Simulation summary

[r²SCAN] HfZr2TiO8 (C222), C222 order with 100% unlike pairs: lattice constant a = 5.574 Å, unit-cell parameter b = 10.42 Å, cell parameter along the c axis = 5.580 Å, crystal density = 5.503 g/cc, average nearest-neighbour interatomic distance = 2.012 Å
[GGA-PBEsol] MoNbN2 (P4/mmm): DOS within ~0.2 eV of E_F = 0.598 states/eV per atom, mean Fermi velocity ⟨v_F⟩ = 5.780 10⁵ m/s, Hill shear modulus = 99.09 GPa, aggregate Young's modulus Y (VRH) = 271.5 GPa, C11 = 500.6 GPa, C12 = 382.9 GPa
[PBE+D3(BJ)] tetragonal SiS2 (I-42d), +1.5% biaxial strain in the (001) plane, other dimensions held (remark: without LO-TO splitting): highest-frequency Γ mode without LO–TO splitting = 543 cm^-1 [expt.: unstrained SiS2 (bulk chain structure of edge-sharing tetrahedra, Ibam): highest zone-centre phonon = 630 cm⁻¹ (Raman)]
[r²SCAN] orthorhombic lanthanum scandate, +4.5% axial strain in the [100] direction: strain energy = 15.55 meV per atom, longitudinal stress in uniaxial tension (+) or compression (−) = 8.313 GPa
[GW (G0W0 from PBE)] ordered RuGe₀.₂₅Si₀.₇₅ (R3), +2% (0001) biaxial strain (remark: doubtful: the step to a band edge, which was taken from another method's bands, may not hold here): calculated bandgap energy = 0.3 eV
[r²SCAN] BiSnIn₄Au₆ (C2/m), -2.4% (010) biaxial strain: DOS within ~0.4 eV of E_F = 0.386 states/eV per atom
[SevenNet-0 (machine-learned potential)] ordered Sc₀.₆In₀.₄N (I4/mmm), uniaxially strained by +2.25% along [001], zero transverse strain: strain energy = 5.709 meV per atom, longitudinal stress in uniaxial tension (+) or compression (−) = 6.460 GPa
[GW (G0W0 from PBE)] B1 potassium chloride: calculated bandgap energy = 8.1 eV [expt.: band gap = 8.5 eV (rock-salt, approximate)]
[rSCAN] α-quartz germania (P3₁21) (remark: doubtful: it includes the strain energy of another functional's geometry): enthalpy of formation = -1.8 eV atom⁻¹ [expt.: formation enthalpy = -550 kJ/mol (298 K, thermochemical tables)]
[GGA-PBE] ScGaZnO4 (R3m): volume per atom = 12 A^3/atom
[LDA] m-zirconium dioxide, +0.75% (001) biaxial strain (remark: doubtful): direction-averaged hole mass m_h (harmonic mean) = 2.427 m0
[PBE+D3(BJ)] Ga₃InSe₂S₂ (P3m1), +2.4% (101̄0) biaxial strain: average electron effective mass = 0.16 m0
[HSE06@PBE] alpha-silicon nitride: calculated minimum direct band gap = 6.162 eV [expt.: optical gap = 5.6 eV (powder, diffuse reflectance edge)]
[r²SCAN] indium monosulfide (InS), 2D slab, isotropic in-plane strain of -0.5%: average electron effective mass = 0.38 m0
[GGA-PBE] SnIn₄ (C2/m): minimum distance from In to its nearest neighbors = 3.301 Å, first-shell In bond distance (max.) = 3.631 Å
[GGA-PBE] RbTlH₂ (P4/mmm): θ_D from elastic constants = 133.1 K
[SevenNet-l3i5 (machine-learned potential)] scandium tantalate (ScTaO₄) (P1̄), +0.5% axial strain in the [100] direction: volume per atom = 11 A^3/atom
[r²SCAN] VWN2 (Pmm2): DOS within ~0.2 eV of E_F = 0.467 states/eV per atom, mean Fermi velocity ⟨v_F⟩ = 3.943 10⁵ m/s
[GGA-PBE] rutile magnesium fluoride: lattice constant a = 4.684 Å, cell parameter along the c axis = 3.084 Å, crystal density = 3.058 g/cc, average nearest-neighbour interatomic distance = 2.010 Å, minimum distance from F to its nearest neighbors = 2.010 Å, first-shell F bond distance (max.) = 2.019 Å [expt.: a = 4.623, c = 3.052 Å (tetragonal, 298 K), density = 3.15 g/cm³ (sellaite, 298 K)]
[LDA] CrSiTe3, sheet: ionization potential = 5.2 eV
[GFN1-xTB (tight binding)] Ga₇Sb₂As₅ (R3m): volume per atom = 25 A^3/atom
[SevenNet-0 (machine-learned potential)] Hf2TiNb2N5 (Immm): volume per atom = 11 A^3/atom
[r²SCAN] AgIn₅Te₃ (P6̄2m): crystal density = 6.512 g/cc, average nearest-neighbour interatomic distance = 3.078 Å, lattice constant a = 9.348 Å, cell parameter along the c axis = 3.588 Å, d_avg (In site to first-shell neighbours) = 3.368 Å
[LDA] WTaS₄ (P6̄m2): DOS within ~0.2 eV of E_F = 0.406 states/eV per atom
[PET-OMat-S (machine-learned potential)] Pb₃C₂Ge (P3m1): C44 = 18.79 GPa, VRH Poisson's ratio = 0.343, polycrystalline longitudinal sound velocity = 3.037 km s⁻¹, v_t (polycrystal) = 1.486 km s⁻¹, θ_D from elastic constants = 173.6 K
[r²SCAN] NiFeB (Ima2), +2.4% axial strain in the [010] direction: DOS within ~0.2 eV of E_F = 0.516 states/eV per atom, spin polarization near the Fermi level = -59.17 %, maximum spin magnetic moment on a single atom = 2.465 Bohr magnetons
[GGA-PBE] half-Heusler SnAuSc (F4̄3m): volume per atom = 23 A^3/atom [expt.: volume = 22.04 Å³/atom (diffraction)]
[SevenNet-l3i5 (machine-learned potential)] ZrFe₂Si₂ (I4/mmm): volume per atom = 14 A^3/atom
[CHGNet 0.3.0 (machine-learned potential)] ordered GeTe₀.₅Se₀.₅ (R3m), -3% biaxial strain parallel to (0001), zero out-of-plane strain: strain energy = 8.892 meV per atom, average of the two in-plane principal stresses (tension taken as positive) = -2.133 GPa
[GGA-PBE] zinc metagermanate (ZnGeO₃) (R3c), at the lattice parameters of ZnSnO₃ (remark: doubtful): direction-averaged hole mass m_h (harmonic mean) = 2.209 m0
[GGA-PBEsol] Na2LaBiSb (P4/nmm): enthalpy of formation = -0.4 eV atom⁻¹
[GFN1-xTB (tight binding)] Al₅InP₂As₄ (Pmm2), +1.2% (010) biaxial strain: strain energy = 2.277 meV per atom, average of the two in-plane principal stresses (tension taken as positive) = 1.348 GPa